We ran PET-OMat-S (machine-learned potential) on AlInGa2S6 [R3] (+5.4% shear strain between [0001] and [1-100]) and found that its energy relative to the unstrained cell is 2.315 meV/atom and its shear stress is 0.678 GPa.
When NaFeAs [P4/nmm] (+2% uniaxial strain along [001]) is calculated with WC (remark: doubtful), the lowest optical phonon at the zone centre (negative if imaginary) is 136.3 cm⁻¹.
When SnGe2SiO8 [C2/m] (+3% biaxial strain in the (001) plane) is calculated with r²SCAN+D3(BJ), the mean electron effective mass is 0.27 m_e.
We ran PET-OMAD-S (machine-learned potential) on rutile IrO2 and found that its lowest optical phonon at the zone centre (negative if imaginary) is 165.7 cm⁻¹.
We ran PBE on GaAl [R-3m] (-1.5% biaxial strain in the (10-10) plane) and found that its lattice constant a is 3.006 Å, its density is 4.607 g/cm³, its mean distance to the nearest neighbour is 2.845 Å, its shortest distance from Ga to its first shell of neighbours is 2.845 Å, its longest distance from Ga to its first shell of neighbours is 3.006 Å and its strain normal to the (10-10) plane is 1.972 %.
We ran PET-OMAD-S+D3(BJ) (machine-learned potential) on In2SbAs [P-4m2] (P-4m2 order with 67% unlike pairs) and found that its volume is 30.3 Å³/atom.
When Zr2CoCu [Pm] (-1.5% uniaxial strain along [001]) is calculated with EAM (force field) (remark: doubtful: it relaxed to a cell whose proportions differ from the given one's by over 8%), the energy relative to the unstrained cell is 0.809 meV/atom and the uniaxial stress, positive in tension is -0.974 GPa.
When Mg3As2 [Pn-3m] (+1.6% biaxial strain in the (001) plane) is calculated with LDA, the volume is 23.2 Å³/atom. Measurements on unstrained Mg3As2 (Pn-3m) find a volume of 22.70 Å³/atom (diffraction).